Calculated properties

Calculations on the (100) surface of CaAu2Si2 (space group I4/mmm) (8.6 Å film) with r2SCAN+SOC yield a DOS near E_F (about ±0.2 eV) of 0.315 states/eV per atom.
Calculations on Zn8Ir4Ca (space group I4/mmm) with r2SCAN yield a DOS near E_F (about ±0.4 eV) of 0.354 states/eV per atom.
Calculations on a sheet of HfNAt (space group Pmmn) (2 layers) with HSE06+D3 yield a conduction band minimum below the vacuum level of 3.6 eV.
Calculations on a copper atom occupying a chromium lattice site (Cu_Cr) in CrHf2Si2 (space group P4/mbm) (substituted fraction x = 1/6) with PBEsol yield a substitutional energy of 0.0 eV.
With r2SCAN+SOC, we obtain for Rh3YP (space group I4mm) (remark: doubtful: it includes the strain energy of another functional's geometry) a heat of formation of -1.0 eV/atom.
Calculations on neutral antisite zirconium on the hafnium sublattice (Zr_Hf) (site 2 of 2) in TiZrHf4N6 (space group P3) (supercell of 36 atoms) with MGGAC yield a DOS near E_F (about ±0.4 eV) of 0.271 states/eV per atom.
Calculations on TiV2Mo (space group F-43m) with HSE06 yield a DOS near E_F (about ±0.2 eV) of 1.360 states/eV per atom and a Fermi velocity averaged over the Fermi surface of 4.478 10⁵ m/s.
With LDA, we obtain for a (11-20)-oriented surface of Cu2NaKTe2 (space group P-3m1) (slab thickness = 4.4 Å) (remark: doubtful: it includes the strain energy of another functional's geometry) a surface energy of 0.5 J/m^2.
Calculations on a (010)-oriented surface of BaHOBr (space group Pnma) (slab thickness = 4.3 Å) with HSEsol+SOC yield a computed band-gap energy of 5.3 eV.
Calculations on In8N3As5 (space group I-4m2) with HSE06 yield a DOS near E_F (about ±0.4 eV) of 0.133 states/eV per atom.
Calculations on Al2ScB3N6 (space group Cm) with PBEsol yield a bulk modulus K of 222 GPa.
With PBEsol, we obtain for a gallium atom occupying a silicon lattice site (Ga_Si) (next to 6 Pt and 3 Zr) in Pt4Zr3Si4 (space group C2/m) (substituted fraction x = 1/12) (remark: doubtful: it relaxed to a cell whose proportions differ from the given one's by over 8%) a DOS near E_F (about ±0.4 eV) of 0.352 states/eV per atom.
Calculations on Ni2Zn10Ag15Au6 (space group Cm) (closely spaced impurity pair) with r2SCAN+rVV10 yield a DOS near E_F (about ±0.4 eV) of 0.336 states/eV per atom.
Calculations on a neutral zinc monovacancy (V_Zn) (5-fold site) in Al2Zn9Sc3 (space group C2/m) (28 atoms per supercell, pure elements as reference) with r2SCAN yield an E_form of 1.4 eV.
With HSEsol, we obtain for a lead atom occupying a lithium lattice site (Pb_Li) (site 2 of 5) in WLi4O5 (space group P-1) (substituted fraction x = 1/16) a computed max. energy gap near E_F of 3.370 eV, a computed HOMO-LUMO energy gap ΔE_HL of 0.000 eV, a total spin magnetic moment of the cell of 1 μB and a maximum site-projected spin moment of 0.136 μB. Experiment gives undoped WLi4O5 (P-1) a band gap of 4.12 eV (powder, UV-Vis diffuse reflectance).
Calculations on a (100)-oriented surface of Pd2Y3 (space group P4/mbm) (slab thickness = 3.8 Å) with HISS yield a computed band-gap energy of 0.0 eV.
With HSE06, we obtain for Ga2Zn5La (space group Immm) (remark: doubtful: it includes the strain energy of another functional's geometry) a heat of formation of -0.3 eV/atom.
With PBEsol, we obtain for Mg6Se2STe3 (space group P31m) a bulk modulus K of 42 GPa.
With HISS, we obtain for Al4Ni2RhRu (space group P4/mmm) a DOS near E_F (about ±0.4 eV) of 0.283 states/eV per atom.
Calculations on a neutral nitrogen monovacancy (V_N) (site 6 of 7) in Al8N7P (space group Cm) (supercell of 32 atoms) with r2SCAN yield a computed HOMO-LUMO energy gap ΔE_HL of 0.124 eV.
Calculations on an indium atom occupying a scandium lattice site (In_Sc) (next to 3 C) in Sc8C3O (space group R-3m) (substituted fraction x = 1/16) with TM yield a DOS near E_F (about ±0.4 eV) of 0.665 states/eV per atom.
With r2SCAN+D3(BJ), we obtain for CuBi4Te7 (space group P-3m1) a DOS near E_F (about ±0.4 eV) of 0.416 states/eV per atom.
With PET-MAD-S 1.6 (machine-learned potential), we obtain for InAu2Mg3 (space group P4/mmm) a volume per atom of 19 Å³ per atom.
Calculations on a phosphorus atom occupying an oxygen lattice site (P_O) (6-fold site) in PdLa2BaO5 (space group P4/mbm) (substituted fraction x = 1/20) with r2SCAN+D3(BJ)-ATM yield a total spin magnetic moment of the cell of 1 μB and a maximum site-projected spin moment of 0.307 μB.
Calculations on CdSiSbAs (space group I2_12_12_1) with PBEsol yield a volume per atom of 27 Å³ per atom.
With r2SCAN+SOC, we obtain for PbMo7Nb4Ti4 (space group Immm) (closely spaced impurity pair) (remark: doubtful: it includes the strain energy of another functional's geometry) an energy of the pair relative to the two isolated defects of -0.026 eV.
Calculations on a (100)-oriented surface of ordered Ga0.6Al0.4P (space group Imm2) (slab thickness = 3.9 Å) with LDA yield a conduction band minimum below the vacuum level of 4.0 eV.
With r2SCAN, we obtain for a tungsten atom occupying an indium lattice site (W_In) in chalcopyrite InCuSe2 (substituted fraction x = 1/10) a substitutional energy of 3.3 eV.
Calculations on Mo5W2Ta (space group P4_2/mmc) with MACE-MPA-0 (machine-learned potential) yield a volume per atom of 16 Å³ per atom.
With HSE06, we obtain for a (101)-oriented surface of Ta2La3N6 (space group I4/mmm) (slab thickness = 4.0 Å) (remark: doubtful: it includes the strain energy of another functional's geometry) a surface energy of 1.3 J/m^2.
With r2SCAN, we obtain for a neutral platinum monovacancy (V_Pt) (5-fold site) in ZnPt2CaSi (space group P4/nmm) (supercell of 30 atoms) a DOS near E_F (about ±0.4 eV) of 0.463 states/eV per atom.
Calculations on a tin atom occupying an aluminum lattice site (Sn_Al) (site 2 of 2) in Al3TaLaSr3O12 (space group Amm2) (substituted fraction x = 1/6) with PBEsol yield a substitutional energy of 2.4 eV.